DFT results

Calculations on Ga2Al3P4As in R3m with PBEsol yield an atomic volume of 20.8 Å³/atom.
With PBE, we obtain for BaZn in Pm3̄m, #221 an atomic volume of 34.6 Å³/atom.
Calculations on O₆Si₂Ti in C222, #21 (C222 atomic arrangement with 67% mixed pairs) with SevenNet-l3i5 (machine-learned potential) yield an atomic volume of 16.0 Å³/atom.
Calculations on Ti6NbN7 in R-3m (at 6 GPa) with PBE yield an atomic volume of 9.6 Å³/atom.
With PBEsol, we obtain for HfS₃Sr in P4mm, #99 an atomic volume of 24.1 Å³/atom.
With PBEsol, we obtain for CoCuNb₆ in Pm3̄, #200 (ε_[001] = +0.8%, uniaxial) an atomic volume of 16.0 Å³/atom.
Calculations on In3ScAl2N6 in P31m with PET-OMat-S (machine-learned potential) yield an atomic volume of 13.9 Å³/atom.
With PBEsol, we obtain for Sr3Nb2S7 in C2/m an atomic volume of 23.0 Å³/atom.
Calculations on CoIrSi₄ in R3̄m, #166 (external pressure of 1.5 GPa) with optB88-vdW yield an atomic volume of 14.2 Å³/atom.
Calculations on zinc blende CdS in F4̄3m, #216 (biaxial ε_∥ = +3%, (111) plane) with TPSS yield an atomic volume of 27.1 Å³/atom. Experimentally, unstrained CdS (F-43m) has a volume of 24.81 Å³/atom (diffraction).
With PET-OMat-S+D3(BJ) (machine-learned potential), we obtain for ordered W₀.₂₅Mo₀.₇₅S₂ in P6̄m2, #187 (biaxial ε_∥ = -1%, (0001) plane) an atomic volume of 17.2 Å³/atom.
With vdW-DF-C09, we obtain for ordered InTe₀.₅Se₀.₅ in R3m, #160 an atomic volume of 32.8 Å³/atom.
Calculations on 2H-CGe with PET-OMat-S (machine-learned potential) yield an atomic volume of 12.2 Å³/atom.
With LDA, we obtain for CdHg₂Te₃ in C2, #5 an atomic volume of 29.2 Å³/atom.
With PBE, we obtain for Sn2BiNbO6 in P4/mmm an atomic volume of 15.5 Å³/atom.
Calculations on Al₂Ba₃Si₂ in Immm, #71 (biaxial ε_∥ = +3%, (010) plane) with PET-OMAD-S (machine-learned potential) yield an atomic volume of 31.3 Å³/atom. Measurements on unstrained Al2Ba3Si2 (Immm) find a volume of 29.86 Å³/atom (diffraction).